DFT results

[HSE06] chromium(III) oxychloride (CrOCl) (Pmmn, No. 59): computed band gap = 3.31 eV [experiment: band gap 3.2 eV]
[r2SCANh] Mg28CdZn2GeO32 (I4/mmm, No. 139): average volume per atom = 9.6 A^3/atom
[r2SCAN+U] Ga7VMo8O32 (Fmm2, No. 42): shear modulus = 102 GPa, Young's modulus E = 265 GPa
[HSE06, as a correction to r2SCAN+rVV10] MgIn2GeN4(210) surface (Pc, No. 7): HSE06 ionization potential = 6.08 eV, electron affinity (EA) from the HSE06 hybrid functional = 3.77 eV
[r²SCAN] CoNi3Si8 (Pm-3m), no spin: heat of formation = -0.41 eV per atom
[r2SCAN+rVV10] B1 strontium selenide(100) surface: surface energy σ = 0.51 J m-2
[r2SCAN+U] CaVSiO5 (P2_1/c, No. 14): computed band gap = 1.17 eV
[r2SCANh] Ag8Cd15Ga8GeS32 (P1, No. 1): heat of formation = -0.73 eV per atom
[r2SCAN+rVV10] Y4ZrN5 (I4/m): heat of formation = -2.04 eV per atom
[HSE06] alpha-silver metavanadate: computed band gap = 3.13 eV
[r²SCAN] MnZn15Ge16P32 (I-4, No. 82): average volume per atom = 20.0 A^3/atom
[HSE06] alacranite (As8S9): computed direct band gap = 2.40 eV, computed E_gap with SO coupling = 2.40 eV
[r²SCAN] MgPt3 (Pm-3m): average volume per atom = 15.1 A^3/atom [experiment: MgPt3 (P4/mmm): volume 14.00 Å³/atom (diffraction)]
[rev-vdW-DF2] zinc perrhenate (ZnRe2O8) (P-3m1, No. 164): ρ_calc = 5.25 g/cc, E_compound − E_competing phases = -81 meV/atom [experiment: ZnRe2O8 (phase not stated): density 5.46 g/cm³]
[r²SCAN] LiCuP (C2/m, No. 12): ρ_calc = 4.04 g/cc, E_compound − E_competing phases = 102 meV/atom, energy of cohesion = 3.35 eV per atom, D(EF) = 0.17 per eV per atom
[r2SCANh] CuAl(SO4)2 (C2/m, No. 12): computed direct band gap = 4.48 eV, ρ_calc = 3.14 g/cc, E_compound − E_competing phases = 39 meV/atom